DFT results

Compound; Space group; System; Theory; Remark; Result; experiment
ScHI2; R3m; [1-100]–[0001] shear strain: +4.5%; r²SCAN+D3(BJ); -; "hole effective mass mh* harmonically averaged over directions 0.935 mₑ; strain energy 1.242 meV atom⁻¹; σ_shear 0.397 GPa"; -
Ti3Co3NiPtAl2; Cm; -3.6% uniaxial strain along [010], other dimensions held; PBEsol+DMFT; -; calculated E_gap 0.00 eV; -
Rb3AlF6 (rubidium aluminum fluoride); I4/mmm; -; r2SCAN meta-GGA; -; formation energy per atom -3.36 eV per atom; -
SbO2IF8; P21/c; at a pressure of 2 GPa; HSE06+D3(BJ); -; lowest zone-center optical phonon frequency (negative if imaginary) 44.68 1/cm; -
gadolinium stannate; C2/m; -; CHGNet 0.3.0 (machine-learned potential); -; B0 95 GPa; Gd2Sn2O7 (Fd-3m): bulk modulus = 192.8 GPa (powder, ultrasonic resonance)
KYHfTiO6; F-43m; at a pressure of 2 GPa; DFT (PBEsol); -; me* 0.49 mₑ; -
magnesium metastannate; Cmcm; -; TPSS; doubtful: it includes the strain energy of another functional's geometry; formation energy per atom -2.03 eV per atom; -
Nb-Pt compound NbPt; Pm-3m; -; DFT (PBEsol); without LO-TO splitting; highest-frequency Γ mode without LO–TO splitting 34 1/cm; -
ZnHg2S2Se; C2; -; AK13; -; hole effective mass mh* harmonically averaged over directions 1.140 mₑ; -
Ni-In-Ag compound NiIn4Ag; P4/mmm; (001)-plane biaxial strain: +0.5%; r²SCAN-L; -; DOS near EF (about ±0.2 eV) 0.419 states/eV per atom; -
sodium titanium disulfide; P-3m1; -; revTPSS; -; "DOS near EF (about ±0.2 eV) 0.592 states/eV per atom; average vF 3.200 10⁵ m/s"; -
HfSn3S8 (hafnium tin sulfide); P3m1; -; r2SCAN meta-GGA; doubtful: it includes the strain energy of another functional's geometry; formation energy per atom -0.85 eV per atom; -